Simulation summary

We ran rev-vdW-DF2 on monoclinic ordered W0.5Mo0.5O3 (Pm, monoclinic) (under +1.5% shear between [100] and [010]) and found that its mean nearest-neighbor separation is 1.787 Å, its d_min(W–first shell) is 1.713 Å and its longest center-to-vertex distance in the W coordination polyhedron is 2.037 Å.

We ran HSE06@PBE on orthorhombic Ga3Al3P5As (Pmm2, orthorhombic) and found that its calculated electronic band gap is 2.13 eV.

We ran DFT-LDA on spinel CoNi2O4 (Fd-3m, cubic) (remark: doubtful) and found that its density of states within about 0.4 eV of the Fermi energy is 0.490 states/eV per atom, its spin polarization near EF is -66.98 % and its largest local magnetic moment (spin contribution) is 2.166 μ_B.

We ran PET-OMat-S (machine-learned potential) on trigonal RhRu2Ag (P3m1, trigonal) and found that its elastic stiffness constant C44 is 59.86 GPa, its ν (Hill average) is 0.297, its longitudinal sound velocity vl (polycrystalline) is 5.219 km s⁻¹, its isotropic aggregate VS is 2.807 km s⁻¹ and its Debye temperature from elastic constants is 379.8 K.

We ran GGA-PBEsol on orthorhombic ordered Sc0.5Al0.5N (Pna21, orthorhombic) (-2.25% biaxial strain parallel to (100)) and found that its calculated electronic band gap is 2.14 eV.

When tetragonal LaScNiO4 (I4mm, tetragonal) (under 6 GPa) is calculated with revTPSS, the density of states within about 0.2 eV of the Fermi energy is 0.267 states/eV per atom, the spin polarization near EF is -63.11 % and the largest local magnetic moment (spin contribution) is 0.331 μ_B.

We ran MACE-MPA-0 (machine-learned potential) on MnP-type NiSi (Pnma, orthorhombic) and found that its volume is 12.1 A^3/atom. In the lab, it shows a volume of 12.10 Å³/atom (diffraction).

When monoclinic ordered PbSn2S0.5Se2.5 (Cm, monoclinic) (uniaxially strained by -1.5% along [001]) is calculated with r²SCAN (remark: doubtful: the cell's symmetry or starting geometry may have kept it from a lower structure), the unit-cell parameter a is 22.22 Å, the unit-cell parameter b is 4.278 Å, the density ρ is 6.557 g/cm^3, the mean nearest-neighbor separation is 2.867 Å, the d_min(S–first shell) is 2.697 Å and the longest center-to-vertex distance in the S coordination polyhedron is 3.219 Å.

We ran SevenNet-0 (machine-learned potential) on TiPdZn2 (P4/mmm) (remark: doubtful: it relaxed to a cell whose proportions differ from the given one's by over 8%) and found that its minimum optical phonon frequency ω_min at the Γ point (imaginary modes negative) is 101.0 1/cm.

We ran GGA-PBE on tetragonal Sr2TiRuO6 (P4/mbm, tetragonal) and found that its magnetic moment is 0.18 μB per atom.

When monoclinic ordered Si0.5Ge2.5P4 (Pm, monoclinic) is calculated with PET-MAD-S 1.6 (machine-learned potential), the minimum optical phonon frequency ω_min at the Γ point (imaginary modes negative) is -127.8 1/cm.

When orthorhombic ordered ZnS0.6Se0.2Te0.2 (Imm2, orthorhombic) (-1.5% biaxial strain parallel to (001)) is calculated with GGA-PBEsol, the conduction-band effective mass is 0.13 mₑ.

When HfNb4N5 (I4/mmm) (+1.5% uniaxial strain along [001]) is calculated with GGA-PBE, the mean transverse strain ε_trans is -0.208 %.

When orthorhombic TiWO5 (Pmc21, orthorhombic) (-2% biaxial strain parallel to (001)) is calculated with PET-OMAD-S (machine-learned potential), the volume is 15.8 A^3/atom.

When tetragonal YInN2 (P4/mmm, tetragonal) (under 3 GPa) is calculated with PET-OMAD-S (machine-learned potential), the volume is 13.3 A^3/atom.

We ran r²SCAN on cubic ZrNF (F-43m, cubic) and found that its volume is 11.6 A^3/atom.

We ran MEAM (force field) on tetragonal Fe2CoNi (P4/mmm, tetragonal) (+0.5% biaxial strain parallel to (001)) and found that its volume is 11.5 A^3/atom.

When W3NbSe3Te5 (Pm) is calculated with r2SCAN+rVV10, the calculated electronic band gap is 0.00 eV.

We ran PBE0 on trigonal AlYO3 (P3m1, trigonal) and found that its calculated electronic band gap is 5.28 eV.

We ran optB88-vdW on Cu2ZnCl6 (C2/m) and found that its calculated electronic band gap is 0.00 eV.

When RuRh (Cmmm) (on the lattice of RuAg) is calculated with GGA-PBE, the density of states within about 0.2 eV of the Fermi energy is 1.765 states/eV per atom, the average vF is 4.010 10⁵ m/s, the spin polarization near EF is -9.25 % and the largest local magnetic moment (spin contribution) is 0.598 μ_B.

When ZrSiTe (P4/nmm) is calculated with PET-MAD-S 1.6 (machine-learned potential) (remark: doubtful: it relaxed to a cell whose proportions differ from the given one's by over 8%), the elastic stiffness constant C44 is 18.27 GPa, the ν (Hill average) is 0.171, the longitudinal sound velocity vl (polycrystalline) is 3.442 km s⁻¹, the isotropic aggregate VS is 2.169 km s⁻¹ and the Debye temperature from elastic constants is 249.1 K.

When tetragonal ZrNbN2 (P4/mmm, tetragonal) is calculated with GGA-PBEsol, the bulk elastic modulus is 298 GPa.

We ran GGA-PBE on cubic TaCo (Pm-3m, cubic) (remark: not the ground state) and found that its volume is 14.6 A^3/atom.

We ran PET-OMat-S+D3(BJ) (machine-learned potential) on In2GaAsSb2 (P3m1) (at 1.5 GPa) and found that its minimum optical phonon frequency ω_min at the Γ point (imaginary modes negative) is 28.22 1/cm.

When zinc-blende GaN (-2.4% biaxial strain parallel to (110)) is calculated with GFN1-xTB (tight binding), the minimum optical phonon frequency ω_min at the Γ point (imaginary modes negative) is 417.8 1/cm.

When monoclinic Pt3Cd4 (C2/m, monoclinic) (-1% biaxial strain parallel to (001)) is calculated with GGA-PBE, the longest center-to-vertex distance in the Pt coordination polyhedron is 2.863 Å and the perpendicular strain ε⊥ along the (001) normal is 1.083 %.

We ran MS2 on a sheet of ordered W0.5Mo0.5S1.25Se0.75 (in-plane uniaxial ε = +2.4%, ⊥ shortest lattice translation) (remark: doubtful) and found that its electron affinity χ is 3.99 eV.

When tetragonal ordered BaZr0.5Ti0.5O3 (P4/mmm, tetragonal) is calculated with DFT-LDA, the E_f is -3.57 eV per atom.

When PbGe2SnTe5 (P3m1) (P3m1 order with 30% unlike pairs) is calculated with rev-vdW-DF2, the density ρ is 6.755 g/cm^3, the mean nearest-neighbor separation is 2.970 Å, the unit-cell parameter a is 4.271 Å and the unit-cell parameter c is 34.52 Å.

When monoclinic ordered ZnS0.6Se0.4 (Cm, monoclinic) (uniaxially strained by +1% along [001]) is calculated with r²SCAN, the hole effective mass (harmonic mean over directions) is 0.358 mₑ, the strain energy is 0.696 meV/atom and the σ (uniaxial, tension positive) is 1.151 GPa.

When monoclinic SbGa2AlN4 (Pm, monoclinic) is calculated with DFT-LDA, the density of states within about 0.2 eV of the Fermi energy is 0.074 states/eV per atom.